* kanonaite (MnAlSiO5): r2SCAN+U K/μ 1.80, longitudinal wave velocity 8.29 km/s, transverse sound velocity 4.69 km/s, average sound velocity 5.21 km/s, Debye temp. 687 K, theoretical minimum κL 1.9 W m-1 K-1
* LaAgP4O12 in P2_1/c, #14: r²SCAN K/μ 1.70, longitudinal wave velocity 4.82 km/s, transverse sound velocity 2.77 km/s, average sound velocity 3.07 km/s, Debye temp. 384 K, theoretical minimum κL 1.0 W m-1 K-1
* SrMgAgAu2 in I-4m2: r²SCAN (remark: metallic, and in good metals electrons carry most of the heat) K/μ 3.51, longitudinal wave velocity 3.17 km/s, transverse sound velocity 1.44 km/s, average sound velocity 1.63 km/s, Debye temp. 170 K, theoretical minimum κL 0.42 W m-1 K-1
* CsBe4(BO3)3 in Pnma, #62: r²SCAN K/μ 1.57, longitudinal wave velocity 6.95 km/s, transverse sound velocity 4.08 km/s, average sound velocity 4.52 km/s, Debye temp. 611 K, theoretical minimum κL 1.7 W m-1 K-1
* Ba8AgAu3 in R-3m: r2SCAN+rVV10 (remark: metallic, and in good metals electrons carry most of the heat) K/μ 2.27, longitudinal wave velocity 1.95 km/s, transverse sound velocity 1.03 km/s, average sound velocity 1.15 km/s, Debye temp. 94 K, theoretical minimum κL 0.17 W m-1 K-1
* Fe3S in I-4, #82: r²SCAN (remark: metallic, and in good metals electrons carry most of the heat) K/μ 3.87, longitudinal wave velocity 5.25 km/s, transverse sound velocity 2.30 km/s, average sound velocity 2.60 km/s, Debye temp. 335 K, theoretical minimum κL 1.0 W m-1 K-1 [experiment: longitudinal speed of sound = 5.482 km/s (tetragonal, magnetic, powder, 300 K, NRIXS with equation of state), transverse speed of sound = 2.558 km/s (tetragonal, magnetic, powder, 300 K, NRIXS with equation of state), mean speed of sound = 2.88 km/s (tetragonal, magnetic, powder, 300 K, NRIXS)]
* SrPtAl2 in Cmcm: r²SCAN (remark: metallic, and in good metals electrons carry most of the heat) K/μ 1.66, longitudinal wave velocity 4.32 km/s, transverse sound velocity 2.50 km/s, average sound velocity 2.77 km/s, Debye temp. 293 K, theoretical minimum κL 0.65 W m-1 K-1
* YCuMo2O8 in P1: r²SCAN K/μ 2.05, longitudinal wave velocity 5.43 km/s, transverse sound velocity 2.95 km/s, average sound velocity 3.29 km/s, Debye temp. 420 K, theoretical minimum κL 1.2 W m-1 K-1
* Y5Zn4Ga in P4/mmm: r²SCAN (remark: metallic, and in good metals electrons carry most of the heat) K/μ 1.64, longitudinal wave velocity 4.62 km/s, transverse sound velocity 2.68 km/s, average sound velocity 2.97 km/s, Debye temp. 313 K, theoretical minimum κL 0.69 W m-1 K-1
* Ag2AsTeS4 in P1, #1: r2SCAN+rVV10 (remark: metallic, and in good metals electrons carry most of the heat) K/μ 3.36, longitudinal wave velocity 2.96 km/s, transverse sound velocity 1.37 km/s, average sound velocity 1.54 km/s, Debye temp. 157 K, theoretical minimum κL 0.37 W m-1 K-1
* Ag3Ga3SiSe8 in P-4, #81: r2SCAN+rVV10 K/μ 3.08, longitudinal wave velocity 3.67 km/s, transverse sound velocity 1.75 km/s, average sound velocity 1.97 km/s, Debye temp. 201 K, theoretical minimum κL 0.47 W m-1 K-1
* AgHg2GaTe4 in I-42m, #121: r2SCAN+rVV10 K/μ 3.06, longitudinal wave velocity 3.08 km/s, transverse sound velocity 1.47 km/s, average sound velocity 1.65 km/s, Debye temp. 154 K, theoretical minimum κL 0.33 W m-1 K-1
* SnGeF6 in Fm-3m, #225: r²SCAN K/μ 3.76, longitudinal wave velocity 4.79 km/s, transverse sound velocity 2.12 km/s, average sound velocity 2.39 km/s, Debye temp. 270 K, theoretical minimum κL 0.72 W m-1 K-1
* Ca2ZnIn3 in Pmm2, #25: r²SCAN (remark: metallic, and in good metals electrons carry most of the heat) K/μ 1.43, longitudinal wave velocity 3.98 km/s, transverse sound velocity 2.39 km/s, average sound velocity 2.65 km/s, Debye temp. 268 K, theoretical minimum κL 0.56 W m-1 K-1
* Ti6RhIr in Cmmm, #65: r²SCAN (remark: metallic, and in good metals electrons carry most of the heat) K/μ 2.24, longitudinal wave velocity 5.72 km/s, transverse sound velocity 3.03 km/s, average sound velocity 3.38 km/s, Debye temp. 403 K, theoretical minimum κL 1.0 W m-1 K-1
* Nb2FeIn in P4/mmm, #123: r²SCAN (remark: metallic, and in good metals electrons carry most of the heat) K/μ 2.21, longitudinal wave velocity 5.23 km/s, transverse sound velocity 2.78 km/s, average sound velocity 3.10 km/s, Debye temp. 359 K, theoretical minimum κL 0.90 W m-1 K-1